Calculated properties

* Au2PdTa [Pmmn, No. 59]: r²SCAN V/N 16.5 Å3/atom
* CsMg2BiTe [I4mm]: r2SCAN+rVV10 V/N 35.3 Å3/atom
* Sn8Cu7CoCa8 [P3m1, No. 156]: r²SCAN V/N 22.2 Å3/atom
* Ir2LaB2 [I4/mmm, No. 139]: GGA-PBE V/N 15.7 Å3/atom
* Ca2TlIn3 [P3m1]: r²SCAN V/N 27.4 Å3/atom
* Rb2Te3 [Pnma, No. 62]: r²SCAN V/N 41.9 Å3/atom; vs observed: volume = 40.83 Å³/atom (diffraction)
* CrCa2N3 [P-1, No. 2]: r2SCAN+rVV10 V/N 13.4 Å3/atom; vs observed: volume = 13.78 Å³/atom (173 K, diffraction)
* GaSrAsO [R3m, No. 160]: r²SCAN V/N 21.0 Å3/atom
* ZnAu2Ti [Fm-3m, No. 225]: r²SCAN V/N 16.2 Å3/atom
* InTl5Dy2 [I4/mmm, No. 139]: r²SCAN V/N 26.0 Å3/atom
* In4Th3 [R-3, No. 148]: GGA-PBE V/N 28.8 Å3/atom
* HgPb2AgO6 [Cmmm, No. 65]: r²SCAN V/N 14.5 Å3/atom
* cotunnite (lead dichloride): r2SCAN+rVV10 V/N 26.1 Å3/atom; vs observed: volume = 25.91 Å³/atom (diffraction)
* PbHfO4 [Pca21]: r²SCAN V/N 12.9 Å3/atom
* ZrAgCsS3 [Cmcm, No. 63]: r²SCAN V/N 25.6 Å3/atom
* AgBa2LiAs2 [P-6m2, No. 187]: r2SCAN+rVV10 V/N 27.1 Å3/atom
* LaLi2I3 [R-3m, No. 166]: r2SCAN+rVV10 V/N 28.2 Å3/atom
* AgCs2Cl4 [I4/mmm, No. 139]: vdW-DF3-opt2 V/N 31.4 Å3/atom
* PtHf2Se4S2 [P3m1]: r2SCAN+D4 V/N 23.6 Å3/atom
* ZnLuLiN2 [P3m1, No. 156]: r²SCAN V/N 11.0 Å3/atom
* silver lanthanum molybdate (LaAgMo2O8) [I-4, No. 82]: B3LYP V/N 14.7 Å3/atom
* V2AgKO6 [C2/c, No. 15]: r2SCAN+rVV10 V/N 14.7 Å3/atom
* AlCaSiH [P3m1, No. 156]: r2SCAN+rVV10 V/N 17.2 Å3/atom
* InCsF4 [Amm2, No. 38]: GGA-PBEsol V/N 20.4 Å3/atom
* Ti2GeN4 [Fd-3m]: r²SCAN V/N 10.5 Å3/atom
* SnMgCs2H6 [Fm-3m, No. 225]: HSE06 V/N 17.4 Å3/atom
* Zr2PN [P63/mmc, No. 194]: r2SCAN+rVV10 V/N 15.1 Å3/atom
* TiNiS2 [P3m1, No. 156]: LDA V/N 14.6 Å3/atom
* RhZrHf [Fmmm, No. 69]: r²SCAN V/N 19.6 Å3/atom
* Al2Li [I4/mmm, No. 139]: GGA-PBE V/N 16.7 Å3/atom
* Hf2KN3 [I4/mmm, No. 139]: GGA-PBE V/N 15.6 Å3/atom
* NaHg [I4/mmm]: GGA-PBEsol V/N 24.8 Å3/atom; vs observed: NaHg (Cmcm): volume = 25.26 Å³/atom (diffraction)